Simulation summary

Si3N4 (P63/m) (at 20 GPa, started as P63/m) was studied in GFN1-xTB (tight binding), where its volume equals 10.4 Å³/atom. Experimentally, Si3N4 (P63/m) at ambient pressure has a volume of 10.39 Å³/atom (200 K, diffraction). BaTi2HfO6 (R32) was studied in GGA-PBE, where its net moment equals 0.17 μB/atom. Within GGA-PBE, a two-dimensional (2D) nanosheet of LaOBiS<sub>2</sub> (in-plane ε<sub>xx</sub> = ε<sub>yy</sub> = +0.8%) is found to have an electron affinity of 4.39 eV. CsLaAl2Ge2 (Pmm2) was studied in GGA-PBE, where its energy of formation equals -0.20 eV/atom. WMoO6 (Amm2) was studied in vdW-DF2 (remark: doubtful), where its hole mass (harmonic mean over directions) equals 1.773 m_e. BiMn<sub>2</sub>SbO<sub>6</sub> (R3, #146) ((0001) in-plane biaxial strain of +2.25%, no out-of-plane cell relaxation) was studied in PBE+U, where its net moment equals 0.80 μB/atom. rutile tin dioxide (P4<sub>2</sub>/mnm, #136) (-1% strain applied along the [001] axis) was studied in GGA-PBEsol, where its volume equals 12.2 Å³/atom. Experimentally, unstrained SnO2 (P42/mnm) has a volume of 11.92 Å³/atom (diffraction). Within r²SCAN, Cs<sub>4</sub>SeS<sub>4</sub> (P-43m, #215) is found to have a mean electron mass of 2.38 m_e. Within r²SCAN, ordered Cd<sub>0.5</sub>Zn<sub>0.5</sub>Sc<sub>2</sub>O<sub>4</sub> (F-43m, #216) (at p = 20 GPa) is found to have a lattice constant a of 8.601 Å, a density of 5.069 g/cm³, a mean distance to the nearest neighbour of 2.013 Å and a mean distance from the Sc site to its 6 nearest neighbours of 2.062 Å. Within GGA-PBE, 2H-zinc sulfide is found to have a lattice constant a of 3.846 Å, a lattice constant c of 6.308 Å, a density of 4.004 g/cm³, a mean distance to the nearest neighbour of 2.358 Å, a shortest distance from Zn to its first shell of neighbours of 2.358 Å and a longest distance from Zn to its first shell of neighbours of 2.362 Å. In the lab, it shows a = 3.814, c = 6.258 Å (wurtzite, metastable phase, stable above 1020 C) and a density of 4.09 g/cm³ (wurtzite 2H, X-ray density). AlBNAs (P-6m2, #187) was studied in PBE+D3, where its shear modulus (Hill average) equals 42.88 GPa, its Young's modulus (Hill average) equals 107.1 GPa, its elastic constant C11 equals 375.7 GPa, its elastic constant C12 equals 132.4 GPa and its elastic constant C13 equals 3.63 GPa. PbSi3C2Ge2 (Cmm2) was studied in rev-vdW-DF2 (remark: doubtful: it includes the strain energy of another functional's geometry), where its energy of formation equals 0.45 eV/atom. magnesium titanate (R-3, #148) (using the MgSiO<sub>3</sub> cell parameters) was studied in MACE-MPA-0 (machine-learned potential), where its shear modulus (Hill average) equals 102.4 GPa, its Young's modulus (Hill average) equals 276.1 GPa, its elastic constant C11 equals 462.4 GPa, its elastic constant C12 equals 287.5 GPa, its elastic constant C13 equals 214.7 GPa and its elastic constant C33 equals 390.5 GPa. Cs2ScTlCl6 (Fm-3m) was studied in GGA-PBE, where its hole mass (harmonic mean over directions) equals 0.661 m_e. Within DFT-LDA, a sheet of ReSeTe is found to have a density of states within about 0.2 eV of the Fermi level of 0.794 states/eV per atom. A two-dimensional (2D) nanosheet of cadmium bromide (in-plane ε<sub>xx</sub> = ε<sub>yy</sub> = -0.75%) was studied in r²SCAN, where its ionization energy equals 7.59 eV. Within DFT-LDA, InGaS2 (P-6m2) (+2.25% biaxial strain in the (0001) plane) is found to have an energy relative to the unstrained cell of 7.994 meV/atom and a mean in-plane stress, positive in tension of 2.437 GPa. inverse perovskite Sc<sub>3</sub>InC was studied in GGA-PBEsol (remark: doubtful), where its density of states within about 0.2 eV of the Fermi level equals 0.154 states/eV per atom. aluminum thiophosphate (P-42c, #112) was studied in HSE, where its calculated smallest direct gap equals 3.938 eV. B20 RuGe (P213) was studied in HSE06@PBE, where its calculated smallest direct gap equals 0.314 eV. Experiment gives it a band gap of 0.15 eV (B20 cubic, ceramic, electrical resistivity). IrPtSi<sub>2</sub> (Pmn2<sub>1</sub>, #31) was studied in r²SCAN, where its longest distance from Pt to its first shell of neighbours equals 3.008 Å. Within GGA-PBE, ordered In<sub>0.6</sub>Ga<sub>0.2</sub>Al<sub>0.2</sub>Sb (Cm, #8) (biaxial ε<sub>∥</sub> = +1.5%, (100) plane) is found to have a lattice constant a of 15.15 Å, a lattice constant b of 4.651 Å, a lattice constant c of 11.36 Å, a density of 5.056 g/cm³, a mean distance to the nearest neighbour of 2.763 Å and a shortest distance from Ga to its first shell of neighbours of 2.699 Å. ordered In<sub>0.5</sub>GaAl<sub>0.5</sub>O<sub>3</sub> (R3, #146) was studied in GGA-PBEsol (remark: doubtful), where its hole mass (harmonic mean over directions) equals 1.477 m_e. wurtzite magnesium telluride (biaxial ε<sub>∥</sub> = -1.2%, (0001) plane) was studied in GGA-PBEsol, where its energy relative to the unstrained cell equals 1.812 meV/atom and its mean in-plane stress, positive in tension equals -0.722 GPa. Within DFT-LDA, GaBP<sub>2</sub> (P3m1, #156) is found to have a volume of 15.3 Å³/atom. Within r²SCAN, Ni (Fm-3m) is found to have a volume of 10.5 Å³/atom. In the lab, Ni (Fm-3m) shows a volume of 10.94 Å³/atom (293 K, diffraction). Within DFT-LDA, Ta<sub>2</sub>Nb<sub>2</sub>C<sub>3</sub> (I4/mmm, #139) (using the Cr<sub>2</sub>Nb<sub>2</sub>C<sub>3</sub> cell parameters) is found to have a density of states within about 0.2 eV of the Fermi level of 0.370 states/eV per atom. Within GGA-PBE, ordered KTa<sub>0.5</sub>Nb<sub>0.5</sub>O<sub>3</sub> (P4/mmm, #123) (+2.4% axial strain along [001] at fixed cross-section) is found to have a lowest optical phonon at the zone centre (negative if imaginary) of -279.1 cm⁻¹. PtPdZn<sub>2</sub> (Pmmm, #47) was studied in GGA-PBEsol, where its volume equals 13.9 Å³/atom. magnesium oxide (biaxial ε<sub>∥</sub> = +1.6%, (001) plane) was studied in GGA-PBEsol, where its static permittivity equals 11.0. Experimentally, unstrained MgO (Fm-3m) has a static permittivity of 9.65. Within RPBE, Nb<sub>4</sub>Co<sub>7</sub>Cu (P2/m, #10) is found to have a density of states within about 0.4 eV of the Fermi level of 1.512 states/eV per atom. ordered CdSe<sub>0.75</sub>Te<sub>0.25</sub> (P3m1, #156) (+1.5% strain applied along the [0001] axis) was studied in HSE, where its calculated smallest direct gap equals 0.888 eV.